Simulation summary

Crystal; Space group; Case; Theory; Remark; Result; experiment
LiMgPdSn; F-43m, no. 216; -; DFT (PBEsol); -; density of states within about 0.4 eV of the Fermi level 0.267 states/eV per atom; -
4H(a)-TaSe2; -; Sb_{Se} (site 3 of 4), 1 out of 24; PET-OMAD-S (machine-learned potential); doubtful: it includes the strain energy of another functional's geometry; substitution energy 1.90 eV; -
TlF3; Pnma, no. 62; (010) face, t_film = 10.6 Å; HSEsol; -; calculated smallest direct gap 3.431 eV; -
NaLiPo; P4/nmm; Zn substituting for Li, 1 in 8; r2SCAN+SOC; -; substitution energy 2.31 eV; -
delafossite AgAlO2; R-3m, no. 166; Sb_{Al}, 1 out of 16; r2SCAN+rVV10; -; substitution energy 7.44 eV; -
YZr4N4; I4/m, no. 87; (001) face, t_film = 9.1 Å; r2SCAN meta-GGA; -; work function 2.40 eV; -
Cu2Ni3Ge2; R-3m; neutral Cu vacancy, 28-atom cell; r2SCAN meta-GGA; -; density of states within about 0.4 eV of the Fermi level 0.485 states/eV per atom; -
CsNaPtAs2; C2/c, no. 15; V_{As}[0], supercell size: 30 atoms; DFT (PBEsol); doubtful; "net spin moment of the cell 0.299 μB; largest spin moment on one atom 0.032 μB"; -
Y2PdAs2; P6_3mc, no. 186; (11-20) face, t_film = 6.4 Å; HISS; -; calculated band gap 0.47 eV; -
CaCO3-IIIb; -; V_{O}[0] (site 4 of 6), 40-atom cell, μ_i = μ_i(pure element); DFT (PBEsol); doubtful: this method may have relaxed the cell to another structure than the given one; defect formation energy 4.95 eV; -
SrScAgTe3; P21/m; -; HSE06 hybrid DFT; -; shortest distance between two atoms 2.789 Å; -
SrCu2Al3; Cmcm, no. 63; Cu_{Al}[0] (8-fold site), 24-atom cell, μ_i = μ_i(pure element); MACE-MPA-0 (machine-learned potential); -; defect formation energy 0.29 eV; -
SrLaCuTe3; P2_1/m, no. 11; (010) face, t_film = 8.7 Å; r2SCAN+D3(BJ)-ATM; -; calculated band gap 1.57 eV; -
LaCe2Fe3Ge9; Fmm2, no. 42; -; HSE06 hybrid DFT; -; calculated band gap 0.00 eV; -
CuBSe2; C2/m; I substituting for Se (3-fold site), 1 in 16; HSE06 hybrid DFT; -; density of states within about 0.4 eV of the Fermi level 0.169 states/eV per atom; -
ordered InP0.2As0.8; I4/mmm, no. 139; -; MACE-MPA-0 (machine-learned potential); -; volume 22.9 Å³/atom; -
KPbBi; P6_3mc, no. 186; (10-10) face, t_film = 12.1 Å; r2SCAN meta-GGA; -; surface energy 0.52 J/m2; -
Ni3Al3Ga; R-3m, no. 166; -; PBEsol+DMFT; -; "largest lasting moment of a d shell in the paramagnet 0.041 μB; largest instantaneous moment of a d shell 0.932 μB; mass enhancement of the quasiparticles 1.117"; -
Sc2Ga8Al; P4/mmm; neutral Al-on-Ga antisite (site 3 of 3), 44-atom cell; r2SCAN meta-GGA; -; "mean outward shift of the defect site's first shell of neighbours 0.002 Å; largest shift of a host atom 0.149 Å"; -
NaCuClI; P3m1, no. 156; Cl_{I}[0], 36-atom cell, μ_i = μ_i(pure element); SevenNet-0 (machine-learned potential); -; defect formation energy -0.31 eV; -
pyrite IrO2; -; Co_{Ir}, 1 out of 16; BLYP; doubtful: it includes the strain energy of another functional's geometry; substitution energy -0.49 eV; -
Mn2B; I4/mcm, no. 140; P_{B}, 1 out of 8; DFT (PBEsol); -; density of states within about 0.4 eV of the Fermi level 1.005 states/eV per atom; -
SrAg2S2; I4/mmm, no. 139; -; HSE06 hybrid DFT; -; "lattice constant a 3.978 Å; lattice constant c 13.59 Å; density 5.672 g/cm³; mean distance to the nearest neighbour 2.795 Å; mean distance from S to its 4 nearest neighbours 2.686 Å"; -
Y2TiNbSi2; P-4m2, no. 115; -; r2SCAN meta-GGA; doubtful; spin polarisation near the Fermi level 19.21 %; -
CdO; Pm-3n, no. 223; -; DFT (PBEsol); -; volume 20.0 Å³/atom; CdO (Fm-3m): volume 12.95 Å³/atom (diffraction)
Y6RhTe2; P31m, no. 157; Y_{Te}[0], supercell size: 27 atoms; r2SCAN+SOC; -; density of states within about 0.4 eV of the Fermi level 0.903 states/eV per atom; -
TiTa5Ni2; P-4m2; -; EAM (force field); -; "elastic constant C44 16.08 GPa; highest zone-centre vibration of the computed cell 369.6 cm⁻¹; Poisson's ratio (Hill average) 0.368; longitudinal speed of sound in a polycrystal 3.660 km/s; transverse speed of sound in a polycrystal 1.672 km/s; elastic Debye temperature 220.4 K"; -
Ti3GeC; Cmcm, no. 63; (110) face, t_film = 12.1 Å; vdW-DF2; -; density of states within about 0.2 eV of the Fermi level 0.855 states/eV per atom; -
ZrCoSi; Pnma; (001) surface, 10.6 Å film; r2SCAN meta-GGA; -; density of states within about 0.2 eV of the Fermi level 0.812 states/eV per atom; -
LaRu2GeP; I4mm; -; DFT (PBEsol); -; density of states within about 0.4 eV of the Fermi level 0.429 states/eV per atom; -
RbNiBr3; P63/mmc; neutral Ni vacancy, 30-atom cell; DD-PBE0; not the ground state; "net spin moment of the cell 8 μB; largest spin moment on one atom 1.562 μB"; -
MgV2O4; I4_1/amd, no. 141; Cu_{Mg}, 1 out of 4; r2SCAN meta-GGA; not the ground state; "lattice constant a 5.917 Å; lattice constant c 8.388 Å; mean distance from the doped site to its 4 nearest neighbours 1.987 Å; change in volume per atom -0.577 %"; -